Computed values

1. wurtzite silver monoiodide: DFT (PBEsol) elastic constant C33 48.47 GPa, elastic constant C44 5.48 GPa, Poisson's ratio (Hill average) 0.412, longitudinal speed of sound in a polycrystal 2.711 km/s, transverse speed of sound in a polycrystal 1.047 km/s, elastic Debye temperature 109.7 K [experiment: C33 = 35.4 GPa (β, single crystal, 298 K, constant electric field), C44 = 3.73 GPa (295 K), Poisson's ratio = 0.413 (wurtzite, 298 K, Hill average of measured single-crystal constants, ultrasonic pulse), Debye temperature = 116 K (β, single crystal); AgI (phase not stated): longitudinal speed of sound = 2.29 km/s (298 K), transverse speed of sound = 0.88 km/s (298 K)]
2. Al3As2Sb (P3m1), with the lattice vectors of Ga3As2Sb: DFT (PBE) elastic constant C33 120.0 GPa, elastic constant C44 30.88 GPa, Poisson's ratio (Hill average) 0.250, longitudinal speed of sound in a polycrystal 5.266 km/s, transverse speed of sound in a polycrystal 3.040 km/s, elastic Debye temperature 339.9 K
3. diindium pentatelluride (In2Te5) (I4/m): DFT (PBEsol) elastic constant C33 53.81 GPa, elastic constant C44 12.14 GPa, Poisson's ratio (Hill average) 0.193, longitudinal speed of sound in a polycrystal 2.544 km/s, transverse speed of sound in a polycrystal 1.570 km/s, elastic Debye temperature 160.4 K
4. GeSeSn2Te2 (P3m1): DFT (PBEsol) elastic constant C33 56.34 GPa, elastic constant C44 35.25 GPa, Poisson's ratio (Hill average) 0.244, longitudinal speed of sound in a polycrystal 3.533 km/s, transverse speed of sound in a polycrystal 2.057 km/s, elastic Debye temperature 224.2 K
5. Ga3P2Sb (P3m1): DFT (PBEsol) elastic constant C33 147.3 GPa, elastic constant C44 36.64 GPa, Poisson's ratio (Hill average) 0.254, Vickers hardness (empirical estimate) 6.175 GPa, longitudinal speed of sound in a polycrystal 5.091 km/s, transverse speed of sound in a polycrystal 2.925 km/s
6. Al2PAs (P3m1): r2SCAN meta-GGA elastic constant C33 173.3 GPa, elastic constant C44 38.29 GPa, Poisson's ratio (Hill average) 0.262, Vickers hardness (empirical estimate) 7.071 GPa, longitudinal speed of sound in a polycrystal 6.888 km/s, transverse speed of sound in a polycrystal 3.912 km/s
7. wurtzite ZnTe (P63mc): r2SCAN meta-GGA elastic constant C33 103.7 GPa, elastic constant C44 21.02 GPa, Poisson's ratio (Hill average) 0.282, longitudinal speed of sound in a polycrystal 3.847 km/s, transverse speed of sound in a polycrystal 2.121 km/s, elastic Debye temperature 231.1 K [experiment: ZnTe (F-43m): Poisson's ratio = 0.31, longitudinal speed of sound = 3.8 km/s (298 K); ZnTe (phase not stated): Debye temperature = 220 K (calorimetric, T to 0 limit, from fit to heat capacity data)]
8. w-aluminium nitride: PW91 elastic constant C33 357.7 GPa, elastic constant C44 111.6 GPa, Poisson's ratio (Hill average) 0.244, Vickers hardness (empirical estimate) 18.29 GPa, longitudinal speed of sound in a polycrystal 10.60 km/s, transverse speed of sound in a polycrystal 6.163 km/s [experiment: C33 = 395 GPa (hexagonal, single crystal, 298 K), C44 = 118 GPa (hexagonal, single crystal, 298 K), Poisson's ratio = 0.25 (hexagonal, ceramic), Knoop hardness = 1230 kgf/mm², or 12.06 GPa (hexagonal, load 1 kgf), longitudinal speed of sound = 11350 m/s, or 11.35 km/s, transverse speed of sound = 6280 m/s (ceramic)]
9. B4 zinc monoxide: DFT (PBEsol) elastic constant C33 213.8 GPa, elastic constant C44 36.28 GPa, Poisson's ratio (Hill average) 0.372, longitudinal speed of sound in a polycrystal 5.928 km/s, transverse speed of sound in a polycrystal 2.674 km/s, elastic Debye temperature 393.6 K [experiment: C33 = 209 GPa (hexagonal 6 mm, single crystal, 298 K), C44 = 44.3 GPa (wurtzite), Poisson's ratio = 0.357 (wurtzite, single crystal, 293 K, Hill average from single-crystal constants, ultrasonic pulse), longitudinal speed of sound = 6.4 km/s (300 K), transverse speed of sound = 2945 m/s, or 2.945 km/s (single crystal, thickness shear mode), Debye temperature = 415 K]
10. lithium aluminum disulfide (LiAlS2) (P3m1): DFT-LDA elastic constant C33 68.25 GPa, elastic constant C44 13.24 GPa
11. NaLi5P2 (P3m1): DFT (PBEsol) elastic constant C33 63.81 GPa, elastic constant C44 21.69 GPa, Poisson's ratio (Hill average) 0.202, longitudinal speed of sound in a polycrystal 6.873 km/s, transverse speed of sound in a polycrystal 4.199 km/s, elastic Debye temperature 546.9 K
12. RbNaTa2O6 (P4/mmm), on the lattice of KNaTa2O6: DFT (PBE) elastic constant C33 440.2 GPa, elastic constant C44 80.18 GPa, Poisson's ratio (Hill average) 0.260, longitudinal speed of sound in a polycrystal 6.961 km/s, transverse speed of sound in a polycrystal 3.963 km/s, elastic Debye temperature 560.1 K